Cs2S3 (space group Cmc21), (100) surface, 11.4 Å film by PBE0@PBE => EA 2.02 eV
BaSr₂CdGe₄Si (space group Cm) by r2SCAN (remark: doubtful: it includes the strain energy of another functional's geometry) => ΔE_f -0.45 eV atom⁻¹
w-boron nitride(11-20) (space group P6₃mc), t_film = 12.8 Å by RPBE => EA 2.56 eV [measured: BN (cubic, F-43m): electron affinity -0.3 eV]
ordered W₀.₅Mo₀.₅N (space group P3m1) by PBEsol => unit cell dimension a 2.904 Å, c 6.312 Å
hexagonal lanthanum oxide (space group P-3m1), oxygen-site phosphorus (P_{O}) (4-fold site), sublattice concentration 1/18 by r2SCAN+D3(BJ) (remark: doubtful: it includes the strain energy of another functional's geometry) => substitution energy 7.83 eV
bcc gold(111), t_film = 3.7 Å by PBE+SOC => average DOS within approximately ±0.2 eV of the Fermi level 0.395 states/eV per atom
GaAl₅N₆ (space group P31m), nitrogen-site carbon (C_{N}) (site 1 of 3), sublattice concentration 1/18 by TPSS => calculated largest spacing between adjacent energy levels near the Fermi level 2.693 eV, calculated electronic gap between occupied and empty levels 0.257 eV
cesium hexachlorostannate (space group Fm-3m) by revPBE => calculated energy gap 2.61 eV [measured: optical gap 3.97 eV (cubic vacancy-ordered double perovskite, powder, UV-visible reflectance/absorption)]
ordered CdS₀.₅Se₀.₅(11-20) (space group P3m1), t_film = 8.6 Å by r2SCAN+D4 => calculated energy gap 2.08 eV
NbWSi₄ (space group P2₁/m) by PET-MAD-S 1.6 (machine-learned potential) => Hill shear modulus 158.8 GPa, modulus of elasticity (Hill average) 366.5 GPa
Sc₂SeTe₂, scandium-site germanium (Ge_{Sc}) (3-fold site) in a sheet, doped with 25% germanium by r2SCAN+rVV10 => WF 5.73 eV
NiClBr (space group R3m), sheet, 1 layer by PBE+D2 (remark: doubtful) => ionization energy 5.87 eV
ordered YGa₀.₅Al₀.₅N₂(010) (space group Cm), t_film = 7.0 Å by PBEsol => calculated energy gap 1.59 eV
Sn5Si3Ge2 (space group R3m) by PBEsol => volume 27.6 A^3/atom
ordered Zr₀.₂₅Ti₀.₇₅S₂ (space group Cm) by r2SCAN => calculated energy gap 0.37 eV
ZrPbGeSiO₈ (space group I-4) by MACE-MPA-0+D3(BJ) (machine-learned potential) => stiffness matrix element C44 56.17 GPa, highest phonon frequency at q = 0 for the cell used in the calculation 797.6 cm⁻¹, Zr₂GeSiO₈–Pb₂GeSiO₈ mixing energy (I-4 endmembers as reference) 8.012 meV/atom, isotropic Poisson ratio (VRH) 0.334, polycrystalline longitudinal elastic wave velocity v_l 6.378 km s⁻¹, v_t (polycrystal) 3.188 km s⁻¹